crystal	space group	case	lab value	functional	cell volume per atom [Å3/atom]
LaFe₃Sn₂	P6/mmm, hexagonal	+0.8% biaxial strain in the (0001) plane	-	MACE-MPA-0 (machine-learned potential)	19
SnGe₃Si₂N₈	Imm2, orthorhombic	-2% biaxial strain in the (001) plane	-	DFT-PBEsol	10
Co₂OTe	P3m1, trigonal	+2.4% uniaxial strain along [11-20]	-	DFT-PBEsol	15
NbMoIrAg	Pmm2, orthorhombic	-	-	DFT (LDA)	15
HfTaSi₂	P4/mmm, tetragonal	-	-	DFT (LDA)	17
Sr₂HfPbO₆	P4/mmm, tetragonal	-	-	DFT-PBE	15
HfNbN₂	P6̄m2, hexagonal	+0.5% biaxial strain in the (0001) plane	-	DFT-PBE	11
SnZr₂CGe₂	I4̄m2, tetragonal	-4.5% biaxial strain in the (001) plane	-	LAK	24
LaNbO₄	Cmmm, orthorhombic	-	LaNbO4 (C2/c): volume = 13.95 Å³/atom (diffraction)	SevenNet-0 (machine-learned potential)	15
GaAlSb2	P3m1	-	-	DFT (r2SCAN)	29
SrAuSi₃	I4mm, tetragonal	+1.5% biaxial strain in the (001) plane	-	revPBE+D3(BJ)	19
Nb₃VC₂	P3m1, trigonal	-	-	DFT (r2SCAN)	13
chalcopyrite ZnGeAs₂	-	-1% uniaxial strain along [001]	unstrained ZnGeAs2 (I-42d): volume = 22.40 Å³/atom (diffraction)	PBE+D3(BJ)	23
ZrSiC2	Cm	at 1.5 GPa	-	PET-OMat-S (machine-learned potential)	12
GaAlP2	P3m1	-1.5% uniaxial strain along [11-20]	-	PET-OMat-S (machine-learned potential)	21
Sn₄S₃SeTe₄	P3m1, trigonal	-	-	rev-vdW-DF2	27
TiVO₄	Imm2, orthorhombic	-	-	DFT-PBE	11
V2Ru2O7	Fd-3m	-	-	PBE+U	11
CdSTe4	Pmn21	-	-	DFT-PBEsol	31
Li₄PCl	R3̄m, rhombohedral	-1.5% biaxial strain in the (0001) plane	-	PET-OMat-S (machine-learned potential)	18
AgIn	R3̄m, rhombohedral	-	-	DFT-PBE	21
SrCu₂O₃	Cmmm, orthorhombic	at 1.5 GPa	-	DFT (r2SCAN)	13
Ru₄IrCu₃Al₆	Amm2, orthorhombic	+1% biaxial strain in the (001) plane	-	DFT-PBEsol	13
HfTiGe₂Si₂	F222, orthorhombic	-1.6% biaxial strain in the (010) plane	-	DFT-PBEsol	16